[DFT-HSE06] rhombohedral lanthanum gallium oxide (R-3c), +5.4% [0001]/[1-100] shear strain: calculated band gap = 5.27 eV [experimental value: unstrained LaGaO3 (Pnma): band gap = 4.4 eV]
[r²SCANh] normal spinel magnesium aluminum oxide: calculated band gap = 7.10 eV
[DFT (LDA)] Hg2Ga2S3Te (Pm): calculated band gap = 0.00 eV
[DFT (LDA)] C16H10ZnN4O2 (P-1), uniaxial strain ∥ [100]: +2.4%: calculated band gap = 2.45 eV